First-principles data

## CaHgBr2 (R-3m)
HISS results
remark: doubtful
effective mass of electrons: 0.47 m_0

## FeIr3Zn2 (Cmmm), (010) slab, 19.0 Å thick film
HSE results
DOS near E_F (about ±0.2 eV): 0.296 states/eV per atom
spin polarization P close to the Fermi level: 2.53 %
highest spin magnetic moment among all atomic sites: 3.694 μB

## MgAg2SiTeS3 (Cm)
r²SCAN results
m_h* (harmonic average over directions): 0.820 m_0
modulus of rigidity (Hill average): 16.74 GPa
aggregate Young's modulus Y (VRH): 45.57 GPa
formation energy referenced to the I-42m phases of MgAg2SiTe4 and MgAg2SiS4: 21.18 meV atom⁻¹
polycrystalline Poisson's ratio ν (Hill average): 0.361
polycrystalline longitudinal elastic wave velocity v_l: 4.220 km s⁻¹

## ordered W0.2Mo0.8N (P-6m2), point defect C_N (site 3 of 3), sublattice concentration 1/20
HSE results
substitutional energy: -0.54 eV

## WMoCr (P4/nmm), (100) slab, 9.1 Å thick film
r²SCAN results
γ_surf: 3.59 J/m2

## SrPbSe2 (R-3m), neutral Cu interstitial, 28-atom cell
HSE results
theoretical maximum gap around the Fermi energy: 2.051 eV
theoretical gap between the highest occupied and lowest unoccupied levels: 0.000 eV

## Sr5InGa5 (P-6m2), point defect La_Sr (5-fold site), sublattice concentration 1/15
OFR2 results
remark: doubtful: it includes the strain energy of another functional's geometry
substitutional energy: -0.49 eV

## InAl2Sb3 (Imm2), (010) slab, 13.3 Å thick film
GGA-PBEsol results
ionization potential (IP): 4.73 eV

## stannite Cu2CdGeSe4 (I-42m), point defect Ga_Ge, sublattice concentration 1/4
r²SCAN+rVV10 results
remark: doubtful: it includes the strain energy of another functional's geometry
substitutional energy: -0.85 eV

## β-Li3TaO4 (C2/c), point defect Ru_Ta, sublattice concentration 1/4
optB88-vdW results
remark: doubtful
theoretical maximum gap around the Fermi energy: 1.921 eV
observed: undoped Li3TaO4 (C2/c): smallest direct gap 4.85 eV (diffuse reflectance)

## Sc4Ir2Pt (R-3m)
PET-MAD-S 1.6 (machine-learned potential) results
compression modulus: 122 GPa

## CsO3Cl (R3m), (11-20) surface, 6.3 Å film
SevenNet-0 (machine-learned potential) results
γ_surf: 0.08 J/m2